Computed values

Ta5WC6 (space group Cmmm, No. 65) | PBE | cell length a: 4.456 Å | unit-cell parameter b: 13.39 Å | lattice constant c: 4.457 Å | mass per unit volume: 14.49 g/cm³ | average distance from each atom to its closest neighbor: 2.223 Å | min. W–1NN distance: 2.228 Å
InGaAlP3 (space group Imm2, No. 44), (001)-plane biaxial strain: -1.5% | PBE+D3(BJ) | directional harmonic mean hole mass ⟨1/mh*⟩⁻¹: 0.233 m0
In3Al2GaSe6, ultrathin sheet, +2.25% equibiaxial in-plane strain | PBE0@PBE (remark: doubtful) | electron affinity: 3.94 eV
NiO (nickel oxide), ultrathin sheet, at the lattice parameters of SnO | optB88-vdW | work function φ: 5.33 eV
Sn3SiO8 (space group Immm, No. 71) | MACE-MPA-0+D3(BJ) (machine-learned potential) | atomic volume: 11.2 Å³ per atom
ScAlN2 (space group P-6m2, No. 187), at the lattice parameters of GaAlN2 | PBE | calculated Eg^dir: 2.349 eV
CuSbF2Br2 (space group Pmn21) | PBE+D3(BJ) | calculated E_gap: 0.88 eV
LaMnAu2 (space group P4/mmm, No. 123), (001)-plane biaxial strain: -1% | PBEsol | cell length a: 3.299 Å | lattice constant c: 7.298 Å | mass per unit volume: 12.29 g/cm³ | average distance from each atom to its closest neighbor: 2.861 Å | min. Mn–1NN distance: 2.747 Å | d_max from Mn to its first coordination shell: 2.747 Å
NiCu (space group R-3m) | PBE | c-axis Drude plasma frequency: 5.068 eV | bulk resistivity × MFP, directional mean: 6.537 10⁻¹⁶ Ω m² | basal-plane ρλ: 5.705 10⁻¹⁶ Ω m² | (ρλ)_c: 9.229 10⁻¹⁶ Ω m²
HfSSe (space group P2/m, No. 10), +3% equibiaxial strain in (100), other strain components zero | PBE+D3(BJ) (remark: without LO-TO splitting) | highest Γ-point phonon frequency: 298 cm⁻¹
Al4HfTiC5 (space group R3m, No. 160) | MACE-MPA-0 (machine-learned potential) (remark: without LO-TO splitting) | highest Γ-point phonon frequency: 720 cm⁻¹
NaLiTa2O6 (space group R32, No. 155) | SevenNet-l3i5 (machine-learned potential) | ΔEf: -2.66 eV/atom
LaYAl2O6 (space group R32, No. 155) | LAK | min. optical phonon freq. at Γ (imag. as negative): -69.96 cm⁻¹
SiSn (space group R3m) | PBE | cell length a: 4.269 Å | lattice constant c: 42.38 Å | mass per unit volume: 4.374 g/cm³ | average distance from each atom to its closest neighbor: 2.564 Å
LiAgB2C2 (space group P-3m1, No. 164) | PBEsol | density of states within about 0.2 eV of the Fermi energy: 0.044 states/eV per atom
NaCl-type cadmium sulfide | CHGNet 0.3.0 (machine-learned potential) | atomic volume: 20.8 Å³ per atom [measured: CdS (F-43m): volume 24.81 Å³/atom (diffraction)]
AlB2-type niobium diboride, +0.5% uniaxial deformation along [1-100] | PBE | density of states within about 0.2 eV of the Fermi energy: 0.340 states/eV per atom | Fermi velocity averaged over the Fermi surface: 8.142 10⁵ m/s | strain energy Es: 0.382 meV atom⁻¹ | axial stress under uniaxial loading (tensile positive): 2.551 GPa
AgBP2S6, ultrathin sheet, -0.75% equibiaxial in-plane strain | PBEsol+D3 (remark: doubtful: it relaxed to a cell whose proportions differ from the given one's by over 8%) | electron affinity: 4.18 eV
KCdI3 (space group Pm-3m) | MACE-MPA-0 (machine-learned potential) | atomic volume: 43.0 Å³ per atom
Ge2Sn2S3Se (space group Cm, No. 8) | PBEsol | mass per unit volume: 5.250 g/cm³ | average distance from each atom to its closest neighbor: 2.681 Å | cell length a: 13.35 Å | unit-cell parameter b: 3.939 Å | lattice constant c: 6.809 Å | β angle of the conventional unit cell: 99.59 degrees
ZrTe2, sheet | PBEsol | in-plane ⟨Y2D⟩: 50.19 N/m
Sr2ZrHfO6 (space group P4/mmm, No. 123), at the lattice parameters of Ba2ZrHfO6 | PBE | min. optical phonon freq. at Γ (imag. as negative): -135.7 cm⁻¹ | mean electronic dielectric constant ε∞: 4.491 | zero-frequency electronic refractive index (directional average): 2.119 | birefringence n∥ − n⊥ relative to the optic axis: 0.001
CoNiAl2 (space group P4/mmm, No. 123), (100)-plane biaxial strain: +2.4% | LAK | density of states within about 0.2 eV of the Fermi energy: 0.525 states/eV per atom | Fermi velocity averaged over the Fermi surface: 3.955 10⁵ m/s
SrTi2SnO6 (space group P4/mmm, No. 123) | r2SCAN (remark: doubtful) | directional harmonic mean hole mass ⟨1/mh*⟩⁻¹: 0.826 m0
Mo4SeS7 (space group Cm, No. 8), (001)-plane biaxial strain: +0.75% | MACE-MPA-0+D3(BJ) (machine-learned potential) | strain energy Es: 1.128 meV atom⁻¹ | average in-plane stress (σxx + σyy)/2 (tensile > 0): 1.321 GPa
RbCs4Cl3Br2 (space group P4/mmm, No. 123) | HSE06@PBE | calculated Eg^dir: 5.532 eV
Pt2AuAg (space group P2/m, No. 10), (001)-plane biaxial strain: +0.75% | PET-OMat-S (machine-learned potential) | atomic volume: 16.6 Å³ per atom
ZrTiO4 (zirconium titanate) (space group P-3m1, No. 164) | PBE | calculated Eg^dir: 3.520 eV [measured: ZrTiO4 (alloy, Pbcn): band gap 3.65 eV (diffuse reflectance at room temperature)]
HfMoN2 (space group P-6m2, No. 187), under an applied pressure of 9 GPa | PBEsol (remark: without LO-TO splitting) | highest Γ-point phonon frequency: 585 cm⁻¹
Cr2Tl (space group I4/mmm, No. 139), (001)-plane biaxial strain: +1.5% | r2SCAN | atomic volume: 15.1 Å³ per atom
CuAgO (space group F-43m) | rSCAN | Fermi velocity averaged over the Fermi surface: 1.243 10⁵ m/s
ThReB4 (space group Cmmm, No. 65), +2% equibiaxial strain in (001), other strain components zero | PBEsol | density of states within about 0.4 eV of the Fermi energy: 0.305 states/eV per atom | strain energy Es: 16.18 meV atom⁻¹ | average in-plane stress (σxx + σyy)/2 (tensile > 0): 11.27 GPa